Within HSE06@PBE, wurtzite ZnO ([11-20]–[0001] shear strain: +3%) is found to have a calculated energy band gap of 2.6 eV. As measured, unstrained ZnO (P63mc) has a band gap of 3.37 eV (300 K).

AuAlAsI in R3m (-0.8% biaxial strain in the (0001) plane) was studied in HSE06@PBE, where its calculated energy band gap equals 1.7 eV.

SbCl<sub>3</sub> in R-3 (at a pressure of 1 GPa) was studied in rev-vdW-DF2, where its calculated energy band gap equals 2.9 eV.

ZrPtGe in F-43m (at a pressure of 6 GPa) was studied in SCAN, where its calculated energy band gap equals 1.6 eV.

W3NbS4Te4 in Pm (-2.4% biaxial strain in the (010) plane) was studied in rev-vdW-DF2, where its calculated energy band gap equals 0.0 eV.

NbAl<sub>5</sub> in P-3m1 was studied in GGA-PBE, where its calculated energy band gap equals 0.0 eV.

Within HSE, ScTaCl<sub>8</sub> in P2 ((001) plane strained biaxially by +1%) is found to have a calculated energy band gap of 3.2 eV.

Within GGA-PBEsol, CdZnGeO4 in Pmc21 is found to have a calculated energy band gap of 1.0 eV.

Within HSE06@PBE, SnO<sub>2</sub> in P6<sub>3</sub>/mmc is found to have a calculated energy band gap of 3.4 eV. In experiments on SnO2 (P42/mnm), the band gap is 3.6 eV (300 K, optical).

Within GGA-PBEsol, α-GaN (under biaxial strain of +1% in the (0001) plane, other dimensions fixed) is found to have a calculated energy band gap of 1.8 eV. Measurements on unstrained GaN (wurtzite, P63mc) find a band gap of 3.42 eV (300 K).

ordered MnSe<sub>0.25</sub>Te<sub>0.75</sub> in P-6m2 was studied in GGA-PBE, where its calculated energy band gap equals 0.0 eV.

Within r2SCAN+rVV10, Sr<sub>2</sub>ZrHfO<sub>6</sub> in P4/mmm is found to have a calculated energy band gap of 4.0 eV.

Within mBJ, GaAl3Sb4 in R3m is found to have a calculated energy band gap of 1.1 eV.

Within GW (G0W0@PBEsol), tetragonal BiOCl in P4/nmm is found to have a calculated energy band gap of 3.6 eV. Experimentally, it has a band gap of 3.2 eV (tetragonal).

thortveitite-type In<sub>2</sub>Ge<sub>2</sub>O<sub>7</sub> (at a pressure of 7.5 GPa) was studied in HSE06@PBE, where its calculated energy band gap equals 3.9 eV. In experiments on In2Ge2O7 (C2/m) at ambient pressure, the band gap is 4.43 eV.

Within GW (G0W0@PBE), cubic perovskite AgTaO<sub>3</sub> is found to have a calculated energy band gap of 2.7 eV.

Within RPBE+U, Na<sub>3</sub>BiO<sub>4</sub> in I-42m is found to have a calculated energy band gap of 1.6 eV. In experiments on Na3BiO4 (monoclinic, P2/c), the band gap is 2.61 eV (powder).

Pb<sub>3</sub>Sn<sub>2</sub>ZnS<sub>6</sub> in P4mm (at a pressure of 1 GPa) was studied in HSEsol, where its calculated energy band gap equals 0.5 eV.

Within GGA-PBEsol, Nb<sub>4</sub>RuAlC<sub>2</sub> in P-3m1 ([0001]–[11-20] shear strain: +2.25%) is found to have a calculated energy band gap of 0.0 eV.

ordered Ga<sub>0.5</sub>Al<sub>0.5</sub>N in P3m1 (P3m1 configuration, 17% heteroatomic pairs) was studied in GW (G0W0@PBE), where its calculated energy band gap equals 3.7 eV.

alpha-MgH2 in P42/mnm (at 16 GPa) was studied in PBE0, where its calculated energy band gap equals 5.7 eV.

Pd<sub>2</sub>GeIn in C222 (at a pressure of 10 GPa) was studied in r²SCAN, where its calculated energy band gap equals 0.0 eV.

Within GGA-PBEsol, CdMnSe<sub>2</sub> in C2/m ((010) plane strained biaxially by -1%) is found to have a calculated energy band gap of 0.2 eV.

Sr<sub>2</sub>TeCl<sub>2</sub> in Ibam was studied in PBE+D3(BJ), where its calculated energy band gap equals 2.4 eV.